Simulation summary

- orthorhombic FeTeSe(100) slab in No. 31, 7.4 Å film: PBEsol (remark: doubtful: the k-mesh, or the interpolation on it, may be too coarse) work function 4.9 eV
- orthorhombic ordered SnS1.5Se0.5 in No. 46, Fe-on-Sn substitution (next to 5 S and 1 Se), 1 in 8: PBE ΔE_sub 0.7 eV
- orthorhombic CdGeAs2 in No. 38: revPBE+D3(BJ) (remark: doubtful: the average over energy may be far from the value at the Fermi level itself, and can even change the other way) density of states within about 0.4 eV of the Fermi energy 0.286 states/eV per atom
- cubic LiZn(001) slab in No. 227, 5.9 Å film: LDA density of states within about 0.2 eV of the Fermi energy 0.400 states/eV per atom
- tetragonal ordered Ba1.5Sr0.5AlNbO6 in No. 107: rSCAN (remark: doubtful) direction-averaged hole mass m_h (harmonic mean) 1.496 m_0
- rhombohedral GaAlO3 in No. 161, Zn-on-Ga substitution, 1 in 8: PBEsol (remark: doubtful) net spin magnetisation per cell 1 μB
- trigonal ZrTi2C3(10-10) slab in No. 164, 5.5 Å film: r2SCAN work function 4.2 eV
- BiI3-type VBr3, atomically thin sheet, 1 layer: optB88-vdW maximum local spin moment 1.975 μB
- 2H-MoTe2, neutral O interstitial defect, 24-atom cell: HSE06@PBE calculated maximum gap around the Fermi energy 0.873 eV, calculated ε(lowest unoccupied) − ε(highest occupied) 0.873 eV; vs lab value: undoped MoTe2 (2H, P63/mmc): band gap = 0.86 eV (300 K, near-infrared transmission in diamond anvil cell)
- rock-salt LaSe(110) slab, 12.8 Å film: PBEsol density of states within about 0.2 eV of the Fermi energy 0.612 states/eV per atom
- tetragonal WRuO4(001) slab in No. 113, 17.0 Å film: r2SCAN conduction band minimum below the vacuum level 5.5 eV
- TaWMoP3 in P3m1, (11-20) surface, 8.1 Å film: PBEsol density of states within about 0.2 eV of the Fermi energy 0.749 states/eV per atom
- MgAl3B8 in P6/mmm, In substituting for Mg, 1 in 4: PBE ΔE_sub 2.7 eV
- TiS3, atomically thin sheet: PBE mean distance to the closest neighbouring atom 2.261 Å, z_max − z_min of the atomic positions 5.696 Å, cell parameter a 3.420 Å, unit-cell parameter b 5.020 Å, mean nearest-neighbour (NN) distance of titanium for a coordination number of 8 2.534 Å
- BaNi2As2 in C2/m, (001) surface, 7.9 Å film: MACE-MPA-0 (machine-learned potential) surface energy σ 0.6 J/m^2
- gamma-Nb4N3 in I4/mmm, (100) surface, 6.5 Å film: PET-OMat-S (machine-learned potential) surface energy σ 1.3 J/m^2
- monoclinic ZnSiN2 in No. 14: r2SCAN V/N 11 Å^3/atom
- trigonal ordered HgS0.5Se0.5(11-20) slab in No. 156, 4.3 Å film: PBE conduction band minimum below the vacuum level 4.0 eV
- CdZnSSe in Pmm2: PBEsol cell parameter a 3.997 Å, unit-cell parameter b 4.047 Å, c 5.776 Å
- orthorhombic FeNiB2(010) slab in No. 26, 3.9 Å film: PBE (remark: doubtful: it includes the strain energy of another functional's geometry) surface energy σ 2.7 J/m^2
- Bi2InSbTe6, neutral Bi vacancy (site 1 of 2) in a sheet, 20-atom cell, from the pure elements: MACE-MPA-0 (machine-learned potential) formation enthalpy 1.8 eV
- trigonal Ti3CN2 in No. 164, F-on-N substitution, 1 in 8: PBE cell parameter a 3.047 Å, c 7.439 Å, mean dopant-site bond length (CN = 6) 2.309 Å, volumetric strain based on volume per atom 1.837 %
- monoclinic LuYO3 in No. 8: PBEsol heat of formation -3.6 eV per atom
- monoclinic InTaS2Se2 in No. 14: PBE density of states within about 0.4 eV of the Fermi energy 0.334 states/eV per atom